ordered PbSe$_{0.5}$Te$_{0.5}$ (100) (I4$_{1}$/amd), 6.3 Å thick layer
functional: HISS+SOC
theoretical E$_{gap}$: 1.40 eV
lab value: bulk PbSe0.5Te0.5 (alloy, Fm-3m): band gap 0.3 eV (300 K, optical gap)

CsAgRuBr$_{3}$Cl$_{3}$ (P1)
functional: HSE06
remark: doubtful: the cells may be in different spin or electronic states, so their differences needn't come from the stated change
largest on-site spin moment: 1.576 Bohr magnetons

BaPdRhCd (Pmn2$_{1}$)
functional: r2SCAN+D3(BJ)
theoretical E$_{gap}$: 0.00 eV

stannite copper cadmium tin sulfide (I-42m), Ti-for-Sn substitution (TiSn), 1 of 4 replaced
functional: CAM-B3LYP
theoretical largest spacing between adjacent energy levels near the Fermi level: 4.347 eV
theoretical energy gap between occupied and unoccupied states: 4.347 eV
lab value: undoped Cu2CdSnS4 (tetragonal, I-42m): band gap 1.4 eV

CdCl2-type cobalt chloride, 2D sheet, 2-layer
functional: HSE06
electron affinity (EA): 4.02 eV

SrCuMnTe$_{3}$ (P2$_{1}$/m)
functional: PBEsol
volume: 26.0 Å³ per atom

TaRuO$_{4}$ (100) (I4$_{1}$md), 10.2 Å thick layer
functional: HSE06
remark: doubtful
electron affinity (EA): 5.39 eV

InGa$_{2}$As$_{3}$ (P-4m2), neutral Ga antisite on the As site (GaAs) (site 2 of 3), 24-site supercell, all Δμ = 0 relative to the elemental phases
functional: PBEsol
ΔE$_{f}$: 1.67 eV

Pt7In (Fm-3m), Ga substituting for In, 1 in 8
functional: r2SCAN
substitution energy E$_{sub}$: -0.11 eV

Ni2AuCu8, (001) film, about 11 Å thick (on the ordered crystal's own axes), with Li for the outermost Cu
functional: PBEsol
work function Φ: 3.28 eV

MgHf$_{4}$InN$_{2}$ (11-20) (P-6m2), 6.4 Å thick layer
functional: HSE06
work function Φ: 3.27 eV

Co$_{2}$GaGe$_{2}$ (P-3m1)
functional: r2SCAN+rVV10
density of electronic states g(E) within roughly 0.2 eV on either side of the Fermi level: 0.331 states/eV per atom

Hf2N (Pnnm), (001) surface, 9.6 Å film
functional: LDA+SOC
work function Φ: 3.53 eV

MgCd$_{3}$Pt$_{6}$Si$_{2}$ (R3m)
functional: SevenNet-0 (machine-learned potential)
shear sound speed (polycrystalline): 1.349 km/s
θ$_{D}$^el: 178.1 K

Ca$_{2}$BiSb (R3m)
functional: HSE06
theoretical E$_{gap}$: 0.00 eV

Mg$_{3}$Ag$_{4}$Al (I4/mmm)
functional: r2SCAN
density of electronic states g(E) within roughly 0.4 eV on either side of the Fermi level: 0.225 states/eV per atom

CaMg6La (P-6m2), neutral Ca vacancy, 48-atom cell
functional: HSE06
density of electronic states g(E) within roughly 0.4 eV on either side of the Fermi level: 0.574 states/eV per atom

Cu$_{3}$AsSe$_{4}$ (I-42m), Pd-for-As substitution (PdAs), 1 of 4 replaced
functional: PET-OMat-S (machine-learned potential)
substitution energy E$_{sub}$: 0.22 eV

MgMnSi (P4/nmm), neutral Mg vacancy (VMg), simulation box of 24 atoms
functional: PBEsol
density of electronic states g(E) within roughly 0.4 eV on either side of the Fermi level: 0.576 states/eV per atom
near-E$_{F}$ spin polarization: -18.37 %
cell spin magnetic moment: 13.8 Bohr magnetons
largest on-site spin moment: 1.867 Bohr magnetons

Ag$_{2}$GaBS$_{4}$ (100) (I-4), 11.0 Å thick layer
functional: HSE06
mean distance to the closest neighbouring atom: 2.122 Å
film thickness (nucleus to nucleus): 10.76 Å
shortest nearest-neighbor distance: 1.877 Å

Fe$_{5}$Co$_{3}$B$_{8}$ (Cm)
functional: PBEsol
lattice parameter a: 10.39 Å
cell parameter along the b axis: 6.006 Å
c-axis lattice parameter: 3.915 Å

PtNi$_{2}$Si$_{3}$ (11-20) (R3m), 5.6 Å thick layer
functional: MS0
remark: doubtful: it includes the strain energy of another functional's geometry
surface energy: 1.67 J/m^2

Ti$_{3}$TaMo$_{8}$ (Immm), Fe-for-Mo substitution (FeMo) (next to 4 Mo, 1 Ta and 3 Ti), 1 of 24 replaced
functional: vdW-DF2
substitution energy E$_{sub}$: 0.19 eV

ordered Sc$_{2}$Te$_{1.75}$Se$_{1.25}$ (P1)
functional: HSEsol
remark: doubtful: it includes the strain energy of another functional's geometry
formation energy referenced to the Fddd phases of Sc$_{2}$Te$_{3}$ and Sc$_{2}$Se$_{3}$: 22.92 meV per atom

yttrium nickelate (R-3c), neutral Ni antisite on the Y site (NiY), simulation box of 40 atoms
functional: PBEsol
remark: doubtful: two programs disagree under PBEsol
cell spin magnetic moment: 1.157 Bohr magnetons

hexagonal pentaniobium trisilicide, Gd-for-Nb substitution (GdNb) (8-fold site), 1 of 20 replaced
functional: PBEsol
density of electronic states g(E) within roughly 0.4 eV on either side of the Fermi level: 0.740 states/eV per atom
near-E$_{F}$ spin polarization: -0.34 %
cell spin magnetic moment: 7.157 Bohr magnetons
largest on-site spin moment: 6.855 Bohr magnetons

WPt$_{9}$Cu$_{2}$ (P4/mmm), neutral Pt vacancy (VPt) (site 1 of 4), simulation box of 48 atoms
functional: HISS
density of electronic states g(E) within roughly 0.4 eV on either side of the Fermi level: 0.558 states/eV per atom

La$_{2}$Pd$_{3}$Zn$_{4}$Al (P-4m2)
functional: PBEsol
density of electronic states g(E) within roughly 0.4 eV on either side of the Fermi level: 0.550 states/eV per atom

Nb$_{14}$VSn (P4/mmm), Mo-for-Nb substitution (Mo$_\text{Nb}$) (site 3 of 5), 1 of 28 replaced
functional: r2SCAN
density of electronic states g(E) within roughly 0.4 eV on either side of the Fermi level: 1.076 states/eV per atom

CaTl$_{3}$ (Pm-3m)
functional: LDA
remark: doubtful: it includes the strain energy of another functional's geometry
heat of formation: -0.31 eV/atom

Bi$_{5}$SbS$_{4}$Te$_{5}$ (P3m1), N-for-S substitution (NS) (site 1 of 4), 1 of 12 replaced
functional: r2SCAN+D3(BJ)
remark: doubtful
substitution energy E$_{sub}$: 3.12 eV

alpha-zinc orthovanadate
functional: DD-r2SCANH
theoretical largest spacing between adjacent energy levels near the Fermi level: 5.069 eV
theoretical energy gap between occupied and unoccupied states: 5.069 eV
lab value: band gap 2.96 eV (powder, UV-vis absorption edge with integrating sphere)